First-principles data

1. OsK2O2Br2Cl2 (Fmmm): MS0 mean atomic volume 25.9 Å3/atom
2. SrCo2Ga2 (I4/mmm): SevenNet-0 (machine-learned potential) mean atomic volume 18.0 Å3/atom
3. CdMg2OTe2 (C222): DFT-HSE06 mean atomic volume 22.7 Å3/atom
4. BaSrAu4Ag2Zn4 (C2/m): DFT-r2SCAN mean atomic volume 21.4 Å3/atom
5. Ti2InC (R3m): vdW-DF2 mean atomic volume 16.1 Å3/atom
6. GaNbTiC (P-3m1): DFT (LDA) mean atomic volume 13.4 Å3/atom
7. Au2NaRbSeS (Amm2): DFT-r2SCAN mean atomic volume 29.0 Å3/atom
8. LuTa2Ge2 (I4/mmm): MACE-MPA-0 (machine-learned potential) mean atomic volume 19.0 Å3/atom
9. InPtZrLi (F-43m), +1% biaxial strain in the (001) plane: vdW-DF3-opt2 mean atomic volume 17.3 Å3/atom
10. Hg4SeTe3 (Amm2): DFT-PBEsol mean atomic volume 33.1 Å3/atom
11. AgRb2Sb (Cmcm): DFT-PBEsol mean atomic volume 36.5 Å3/atom
12. GaTaHfC (P-3m1): OFR2 mean atomic volume 15.0 Å3/atom
13. MnTi3Mo2 (R-3m): DFT-r2SCAN mean atomic volume 15.2 Å3/atom
14. Rb4TeSe (P4/mmm): DFT (LDA) mean atomic volume 43.1 Å3/atom
15. B5N3PAs (Imm2), at 8 GPa: GFN1-xTB (tight binding) mean atomic volume 8.1 Å3/atom
16. ZrSnPt3Se10 (P3m1), at 1.5 GPa: GFN1-xTB (tight binding) (remark: doubtful: it relaxed to a cell whose proportions differ from the given one's by over 8%) mean atomic volume 19.6 Å3/atom
17. Ir2RhTa (P4/mmm): SevenNet-l3i5 (machine-learned potential) mean atomic volume 15.1 Å3/atom
18. BiBa2K2Sb (P-4m2), -1.5% biaxial strain in the (100) plane: DFT-r2SCAN mean atomic volume 47.0 Å3/atom
19. TaAsO5 (P4/nmm), -3.6% uniaxial strain along [110]: optPBE-vdW mean atomic volume 13.1 Å3/atom
20. Sn3CaSe4 (Pm-3m): optB88-vdW mean atomic volume 28.1 Å3/atom
21. In2Ga2PSb3 (P3m1), -0.8% uniaxial strain along [0001]: r2SCAN+rVV10 mean atomic volume 29.2 Å3/atom
22. InNb6V (Pm-3): SevenNet-0 (machine-learned potential) mean atomic volume 18.3 Å3/atom
23. BeRb2O2 (I4/mmm): MACE-MPA-0 (machine-learned potential) mean atomic volume 22.0 Å3/atom
24. WMoTi4C4 (Pm): DFT-r2SCAN mean atomic volume 11.6 Å3/atom
25. CaBaOTe (P63mc): DFT-PBEsol mean atomic volume 29.8 Å3/atom
26. W3NbGeSi7 (P4mm): rVV10 mean atomic volume 14.4 Å3/atom
27. ilmenite-type ZnSnO3 (R-3), +2.4% uniaxial strain along [0001]: DFT-r2SCAN mean atomic volume 11.6 Å3/atom
28. CaSrCs2Br6 (Fm-3m): MACE-MPA-0 (machine-learned potential) mean atomic volume 40.8 Å3/atom
29. SnCu2S3 (Cmc21): MACE-MPA-0 (machine-learned potential) mean atomic volume 20.4 Å3/atom [experimental value: SnCu2S3 (Cc): volume = 20.06 Å³/atom (293 K, diffraction)]
30. Ga2AlB2N5 (R3m): PET-OMAD-S (machine-learned potential) mean atomic volume 9.0 Å3/atom
31. IrNb (P2/m): DFT-PBEsol mean atomic volume 15.6 Å3/atom [experimental value: IrNb (P4/mmm): volume = 15.67 Å³/atom (diffraction)]
32. Al3P2As (P-4m2): DFT-r2SCAN mean atomic volume 21.2 Å3/atom